{"formula": "MoAsF", "sg": "No. 160", "case": "free-standing 2D crystal, 1-layer-thick film", "xc": "HSE03", "theoretical energy gap [eV]": 1.73}
{"formula": "InAlPSb", "sg": "No. 156", "xc": "GGA-PBE", "cell length a [Å]": 4.254, "unit-cell parameter c [Å]": 7.136}
{"formula": "K₃NbO₈", "sg": "No. 121", "case": "nitrogen substitutional on oxygen (3-fold site), 1 out of 16", "xc": "r²SCAN", "net μ_spin per cell [μ_B]": 1, "maximum spin magnetic moment on a single atom [μ_B]": 0.348}
{"formula": "RbLiO", "sg": "No. 194", "xc": "LDA (VWN)", "theoretical largest eigenvalue gap in the neighborhood of the Fermi level [eV]": 2.537, "theoretical HOMO-LUMO gap [eV]": 2.537}
{"formula": "hexagonal zinc monoselenide (101̄0) surface", "case": "film thickness 3.4 Å", "xc": "HSEsol", "ionization potential (IP) [eV]": 6.37, "observed": "ZnSe (F-43m): ionisation energy 6.7 eV (sum of band gap and electron affinity)"}
{"formula": "Co (cobalt metal)", "sg": "No. 227", "xc": "revPBE", "DOS near E_F (about ±0.4 eV) [states/eV per atom]": 1.152, "spin polarisation near the Fermi level [%]": -67.99, "maximum spin magnetic moment on a single atom [μ_B]": 1.768, "observed": "Co (P63/mmc): ordered moment 1.72 μB (for Co, 0 K, neutron diffraction)"}
{"formula": "GaPO₄ (gallium(III) phosphate)", "sg": "No. 82", "case": "(100) surface, film thickness 4.9 Å", "xc": "SCAN", "theoretical minimum direct band gap [eV]": 3.532, "observed": "bulk GaPO4 (P3121): band gap 7.1 eV"}
{"formula": "InGa2AsSb2", "sg": "P3m1", "xc": "GGA-PBE", "DOS near E_F (about ±0.4 eV) [states/eV per atom]": 0.091}
{"formula": "MgZnO₂ (112̄0) surface", "sg": "No. 160", "case": "film thickness 4.9 Å", "xc": "GGA-PBE", "ionization potential (IP) [eV]": 5.47}
{"formula": "NbPS", "sg": "No. 71", "case": "neutral sulfur-on-phosphorus antisite defect, 30-site supercell, all Δμ = 0 relative to the elemental phases", "xc": "GGA-PBE", "E_form [eV]": 0.46}
{"formula": "TaN (tantalum(III) nitride)", "sg": "No. 164", "case": "neutral hydrogen at an interstitial site, 36-site supercell, μ_N at the N-rich limit", "xc": "GGA-PBEsol", "E_form [eV]": 1.33}
{"formula": "Co4Pd", "sg": "Immm", "xc": "EAM (force field)", "average volume per atom [Å^3/atom]": 12.0}
{"formula": "NiAl₇", "sg": "No. 12", "case": "neutral hydrogen at an interstitial site, 32-atom host supercell", "xc": "GGA-PBEsol", "maximum change in position of a host atom [Å]": 0.311}
{"formula": "Al₄N₃F₃", "sg": "No. 5", "xc": "GGA-PBEsol", "directionally averaged hole effective mass (harmonic mean) [m₀]": 1.925}
{"formula": "Ag₂CdSn", "sg": "No. 11", "xc": "PET-MAD-S 1.6 (machine-learned potential)", "average volume per atom [Å^3/atom]": 20.1}
{"formula": "In₃Ga₂P₃As₂ (112̄0) surface", "sg": "No. 160", "case": "film thickness 4.1 Å", "xc": "DFT-LDA", "ionization potential (IP) [eV]": 5.48}
{"formula": "W₃Mo₂ (100) surface", "sg": "No. 12", "case": "film thickness 19.5 Å", "xc": "r²SCAN", "WF [eV]": 4.36}
{"formula": "TiMoN (110) surface", "sg": "No. 109", "case": "film thickness 5.9 Å", "xc": "GGA-PBEsol", "DOS near E_F (about ±0.2 eV) [states/eV per atom]": 0.951}
{"formula": "Sr2Br3I", "sg": "P-6m2", "xc": "PBEsol+D3", "theoretical energy gap [eV]": 3.04}
{"formula": "Sn₂GeSiO₈", "sg": "No. 44", "case": "aluminum substitutional on tin (site 1 of 2), 1 out of 8", "xc": "GGA-PBEsol", "cell length a [Å]": 6.397, "unit-cell parameter b [Å]": 6.438, "unit-cell parameter c [Å]": 5.961, "average distance from the impurity site to the 6 nearest atoms [Å]": 1.921, "atomic volume change ΔΩ/Ω_0 [%]": -1.739}
{"formula": "TaVTe₅Se₃", "sg": "No. 1", "xc": "GGA-PBEsol", "total magnetic moment per atom [μB/atom]": 0.06}
{"formula": "As₂Se₃ (arsenic(III) selenide)", "sg": "No. 12", "case": "free-standing 2D crystal, 1-layer-thick film", "xc": "DFT-LDA", "ionization potential (IP) [eV]": 5.36}
{"formula": "HfZrMo2Si2", "sg": "Pmc21", "xc": "GGA-PBEsol", "DOS near E_F (about ±0.4 eV) [states/eV per atom]": 0.457}
{"formula": "zinc-blende SiGe", "sg": "F-43m", "xc": "vdW-DF-cx", "theoretical energy gap [eV]": 0.53, "observed": "Si0.5Ge0.5 (alloy, amorphous): optical gap 1.43 eV (film, hydrogenated a-Si,Ge:H, about 50 at.% Ge, magnetron sputtered, Tauc plot)"}